Relaxed structures from a DFT study of K on In's site in ZnInGaO4 (R3m); ordered model

They can include metastable forms, forms that only their symmetry keeps from distorting, and reference structures, such as a clean host or a free molecule. Many lattices were held, and may come from another functional.

A supercell with the defect (9 Ga, 8 In, 1 K, 36 O and 9 Zn atoms, charge -2), relaxed in r2SCAN:
63
Lattice="-4.9757 -8.6182 0 -9.9514 0 0 3.3171 -3.8303 -8.603" pbc="T T T"
Zn -9.951 -9.576 -8.588
Zn -3.311 -9.6 -8.581
Zn -4.995 -6.686 -8.581
Zn -3.317 -3.83 -8.588
O -8.289 -10.531 -8.057
O -5.004 -10.546 -8.055
O -6.66 -7.678 -8.054
O -3.301 -7.651 -8.075
O -1.635 -10.564 -7.997
O 0.004 -7.663 -8.027
O -4.991 -4.752 -7.997
O -1.658 -4.784 -8.027
O 1.672 -4.78 -8.03
O -3.346 -9.57 -6.174
O -4.983 -6.734 -6.174
Ga -8.281 -10.529 -6.086
Ga -4.989 -10.535 -6.09
O -9.921 -9.572 -6.137
O -6.635 -9.578 -6.126
Ga -9.943 -7.666 -6.055
Ga -6.641 -7.674 -6.09
Ga -3.321 -7.665 -6.072
O -8.288 -6.724 -6.141
O -1.661 -6.707 -6.082
Ga -1.657 -4.781 -6.055
O -3.296 -3.81 -6.137
O -0.014 -3.818 -6.142
Ga -11.607 -10.523 -6.038
Ga -8.31 -4.799 -6.039
Ga -4.964 -4.793 -6.038
O -6.644 -3.838 -5.977
O -11.615 -10.259 -4.181
O -6.631 -7.679 -4.16
O -8.527 -4.924 -4.172
O -4.74 -4.931 -4.181
O -3.295 -1.904 -4.156
O -0.014 -1.905 -4.16
O -9.945 -7.665 -4.116
O -3.327 -7.668 -4.127
O -1.658 -4.783 -4.116
In -11.613 -6.706 -3.052
In -13.268 -9.582 -3.028
In -9.948 -9.58 -3.035
In -6.632 -9.576 -3.048
In -8.282 -6.7 -3.025
In -4.98 -6.702 -3.028
In -9.942 -3.824 -3.025
K -6.635 -3.832 -2.959
In -3.318 -3.828 -3.035
O -8.285 -8.621 -1.988
O -4.975 -8.619 -1.988
O -9.976 -5.761 -1.964
O -1.656 -2.866 -1.988
O -11.609 -8.593 -1.946
O -6.625 -6.068 -1.869
O -3.293 -5.759 -1.946
O -8.566 -2.706 -1.87
O -4.697 -2.714 -1.896
Zn -8.292 -8.625 -0.021
Zn -4.976 -8.618 -0.028
Zn -9.957 -5.749 -0.017
Zn -4.955 -2.861 -0.011
Zn -1.665 -2.869 -0.021

A supercell with the defect (25 Ga, 24 In, 1 K, 100 O and 25 Zn atoms, charge -2), relaxed in r2SCAN:
175
Lattice="-8.2929 -4.7879 8.603 0 9.5758 8.603 -8.2929 4.7879 -8.603" pbc="T T T"
Zn -8.293 4.788 -8.577
Ga -9.97 3.82 -6.041
Ga -6.616 3.82 -6.041
O -8.293 4.788 -6.015
Ga -8.293 6.725 -6.041
O -10.195 3.69 -4.184
O -6.391 3.69 -4.184
O -8.293 6.984 -4.184
In -13.262 1.919 -3.031
In -9.949 1.91 -3.042
In -6.637 1.91 -3.042
In -3.323 1.919 -3.031
In -11.614 4.793 -3.041
In -4.972 4.793 -3.041
In -9.958 7.661 -3.041
In -6.628 7.661 -3.041
In -8.293 10.526 -3.031
K -8.293 4.788 -2.936
O -11.633 2.86 -1.959
O -4.953 2.86 -1.959
O -8.293 8.644 -1.959
O -8.293 2.512 -1.883
O -10.263 5.925 -1.883
O -6.323 5.925 -1.883
Zn -13.261 -0.003 0.018
Zn -3.325 -0.003 0.018
Zn -8.293 2.846 -0.003
Zn -14.926 2.881 0.018
Zn -11.601 2.878 -0.008
Zn -4.985 2.878 -0.008
Zn -1.66 2.881 0.018
Zn -9.974 5.759 -0.003
Zn -6.611 5.759 -0.003
Zn -8.293 8.608 -0.008
Zn -9.958 11.485 0.018
Zn -6.628 11.485 0.018
O -13.257 1.922 0.535
O -3.329 1.922 0.535
O -8.293 4.788 0.524
O -8.293 10.52 0.535
O -9.967 1.897 0.579
O -6.618 1.897 0.579
O -11.634 4.783 0.579
O -4.952 4.783 0.579
O -9.96 7.684 0.579
O -6.626 7.684 0.579
O -13.235 0.02 2.446
O -3.351 0.021 2.446
O -14.893 2.891 2.446
O -1.693 2.892 2.446
O -9.951 11.452 2.446
O -6.635 11.452 2.446
Ga -11.604 -0.956 2.535
Ga -8.293 -0.961 2.527
Ga -4.981 -0.956 2.535
O -9.941 -0.006 2.523
O -6.645 -0.006 2.523
Ga -13.25 1.926 2.511
Ga -9.95 1.912 2.53
Ga -6.636 1.912 2.53
Ga -3.336 1.926 2.511
O -11.593 2.883 2.511
O -8.293 2.878 2.494
O -4.993 2.883 2.511
Ga -14.923 4.792 2.535
Ga -11.612 4.791 2.53
Ga -8.293 4.788 2.506
Ga -4.974 4.791 2.53
Ga -1.662 4.792 2.535
O -9.947 5.743 2.494
O -6.639 5.743 2.494
O -13.268 5.757 2.523
O -3.317 5.757 2.523
Ga -13.271 7.662 2.527
Ga -9.955 7.661 2.53
Ga -6.631 7.661 2.53
Ga -3.314 7.662 2.527
O -11.62 8.612 2.523
O -8.293 8.598 2.511
O -4.966 8.612 2.523
Ga -11.612 10.528 2.535
Ga -8.293 10.512 2.511
Ga -4.974 10.528 2.535
O -13.243 1.93 4.445
O -3.343 1.93 4.445
O -8.293 10.504 4.445
O -11.58 -0.961 4.485
O -8.293 -0.97 4.487
O -5.006 -0.961 4.485
O -9.939 1.921 4.475
O -6.647 1.921 4.475
O -14.915 4.815 4.485
O -11.599 4.796 4.475
O -8.293 4.788 4.47
O -4.987 4.796 4.475
O -1.671 4.815 4.485
O -9.953 7.647 4.475
O -6.633 7.647 4.475
O -13.28 7.667 4.487
O -3.306 7.667 4.487
O -11.628 10.509 4.485
O -4.958 10.509 4.485
In -11.616 2.869 5.547
In -4.97 2.869 5.547
In -8.293 8.625 5.547
In -8.293 -2.875 5.581
In -9.943 -0.004 5.555
In -6.643 -0.004 5.555
In -8.293 2.875 5.551
In -9.949 5.744 5.551
In -6.637 5.744 5.551
In -13.268 5.755 5.555
In -3.318 5.755 5.555
In -14.929 8.619 5.581
In -11.618 8.613 5.555
In -4.968 8.613 5.555
In -1.656 8.619 5.581
O -9.943 -1.918 6.638
O -6.643 -1.918 6.638
O -11.556 0.965 6.609
O -8.293 0.965 6.616
O -5.03 0.965 6.609
O -9.947 3.833 6.616
O -6.639 3.833 6.616
O -13.235 3.874 6.609
O -3.35 3.874 6.609
O -14.926 6.712 6.638
O -11.604 6.7 6.616
O -8.293 6.698 6.616
O -4.982 6.7 6.616
O -1.66 6.712 6.638
O -9.972 9.525 6.609
O -6.613 9.525 6.609
O -13.275 9.57 6.638
O -3.311 9.57 6.638
Zn -11.617 0.96 8.572
Zn -8.293 0.966 8.589
Zn -4.969 0.96 8.572
Zn -13.27 3.823 8.572
Zn -9.952 3.83 8.588
Zn -6.633 3.83 8.588
Zn -3.315 3.823 8.572
Zn -11.603 6.699 8.589
Zn -8.293 6.704 8.588
Zn -4.983 6.699 8.589
Zn -9.946 9.581 8.572
Zn -6.64 9.581 8.572
O -8.293 -2.877 9.182
O -9.949 0.026 9.156
O -6.636 0.026 9.156
O -11.606 2.875 9.156
O -8.293 2.881 9.163
O -4.979 2.875 9.156
O -13.245 5.734 9.156
O -9.944 5.741 9.163
O -6.642 5.741 9.163
O -3.341 5.734 9.156
O -14.931 8.621 9.182
O -11.588 8.603 9.156
O -8.293 8.614 9.156
O -4.997 8.603 9.156
O -1.655 8.621 9.182
O -8.293 0.963 11.12
Ga -8.293 2.872 11.141
O -9.949 3.832 11.119
O -6.637 3.832 11.119
Ga -9.952 5.746 11.141
Ga -6.634 5.746 11.141
O -11.606 6.701 11.12
O -8.293 6.7 11.119
O -4.98 6.701 11.12
O -8.293 2.877 13.098
O -9.948 5.743 13.098
O -6.638 5.743 13.098
O -8.293 4.788 15.247

A supercell with the defect (9 Ga, 8 In, 1 K, 36 O and 9 Zn atoms, charge -2), relaxed in HSE06:
63
Lattice="-4.9688 -8.6062 0 -9.9376 0 0 3.3125 -3.825 -8.6122" pbc="T T T"
Zn -9.937 -9.562 -8.603
Zn -3.307 -9.588 -8.599
Zn -4.989 -6.674 -8.599
Zn -3.313 -3.823 -8.602
O -8.278 -10.516 -8.057
O -4.996 -10.53 -8.055
O -6.65 -7.666 -8.054
O -3.297 -7.64 -8.081
O -1.634 -10.546 -7.996
O 0.005 -7.651 -8.028
O -1.656 -4.775 -8.028
O 1.667 -4.774 -8.03
O -4.983 -4.747 -7.996
O -3.344 -9.553 -6.17
O -4.976 -6.727 -6.17
Ga -8.27 -10.513 -6.086
Ga -4.984 -10.518 -6.091
O -9.906 -9.556 -6.135
O -6.627 -9.564 -6.128
Ga -9.929 -7.654 -6.057
Ga -6.632 -7.663 -6.091
Ga -3.318 -7.654 -6.076
O -8.276 -6.715 -6.138
O -1.66 -6.697 -6.086
Ga -1.655 -4.773 -6.057
O -3.29 -3.802 -6.135
O -0.016 -3.811 -6.138
Ga -11.591 -10.506 -6.038
Ga -8.299 -4.792 -6.038
Ga -4.956 -4.786 -6.038
O -6.635 -3.831 -5.982
O -11.599 -10.241 -4.186
O -6.622 -7.67 -4.163
O -8.518 -4.918 -4.175
O -4.731 -4.925 -4.186
O -3.291 -1.9 -4.159
O -0.016 -1.9 -4.163
O -9.935 -7.653 -4.118
O -3.321 -7.655 -4.128
O -1.657 -4.778 -4.118
In -6.623 -9.562 -3.055
In -11.598 -6.696 -3.057
In -13.251 -9.567 -3.038
In -9.935 -9.566 -3.044
In -8.271 -6.691 -3.035
In -4.973 -6.693 -3.038
In -9.93 -3.818 -3.035
K -6.625 -3.825 -2.969
In -3.314 -3.822 -3.044
O -11.594 -8.581 -1.958
O -8.274 -8.608 -2.002
O -4.969 -8.607 -2
O -9.962 -5.752 -1.976
O -3.29 -5.75 -1.958
O -1.654 -2.862 -2.002
O -6.617 -6.061 -1.885
O -8.556 -2.701 -1.885
O -4.69 -2.708 -1.909
Zn -8.281 -8.611 -0.027
Zn -4.97 -8.605 -0.031
Zn -9.944 -5.74 -0.022
Zn -4.946 -2.855 -0.016
Zn -1.662 -2.864 -0.026

A supercell with the defect (9 Ga, 8 In, 1 K, 36 O and 9 Zn atoms, charge -2), relaxed in PBEsol:
63
Lattice="-4.9748 -8.6167 0 -9.9497 0 0 3.3166 -3.8296 -8.5971" pbc="T T T"
Zn -9.949 -9.573 -8.583
Zn -3.311 -9.598 -8.577
Zn -4.994 -6.683 -8.576
Zn -3.316 -3.827 -8.583
O -8.287 -10.528 -8.054
O -5.004 -10.542 -8.051
O -6.658 -7.677 -8.051
O -3.3 -7.649 -8.072
O -1.635 -10.56 -7.994
O 0.003 -7.66 -8.024
O -4.989 -4.751 -7.994
O -1.658 -4.782 -8.024
O 1.67 -4.779 -8.025
O -3.347 -9.567 -6.172
O -4.983 -6.733 -6.173
Ga -8.28 -10.526 -6.08
Ga -4.989 -10.531 -6.084
O -9.919 -9.569 -6.135
O -6.635 -9.576 -6.12
Ga -6.64 -7.673 -6.084
Ga -3.321 -7.663 -6.07
O -8.286 -6.723 -6.139
O -1.661 -6.705 -6.078
Ga -1.657 -4.779 -6.05
O -3.295 -3.807 -6.135
O -0.015 -3.816 -6.139
Ga -11.604 -10.52 -6.032
Ga -9.941 -7.663 -6.05
Ga -8.308 -4.797 -6.032
Ga -4.963 -4.791 -6.032
O -6.643 -3.836 -5.974
O -11.613 -10.259 -4.177
O -6.63 -7.677 -4.153
O -8.524 -4.921 -4.167
O -4.742 -4.928 -4.177
O -0.014 -1.904 -4.153
O -9.945 -7.664 -4.111
O -3.328 -7.666 -4.122
O -1.659 -4.781 -4.111
O -3.297 -1.904 -4.149
In -11.613 -6.705 -3.05
In -13.267 -9.58 -3.025
In -9.947 -9.578 -3.031
In -6.632 -9.573 -3.043
In -8.281 -6.699 -3.022
In -4.98 -6.7 -3.025
In -9.942 -3.823 -3.022
K -6.634 -3.83 -2.96
In -3.318 -3.826 -3.031
O -8.284 -8.619 -1.984
O -4.976 -8.617 -1.984
O -9.974 -5.759 -1.965
O -1.656 -2.865 -1.984
O -11.608 -8.592 -1.946
O -6.626 -6.06 -1.871
O -3.295 -5.757 -1.946
O -8.559 -2.709 -1.871
O -4.703 -2.716 -1.896
Zn -8.291 -8.622 -0.019
Zn -4.976 -8.615 -0.025
Zn -9.956 -5.746 -0.02
Zn -4.953 -2.859 -0.01
Zn -1.664 -2.867 -0.019
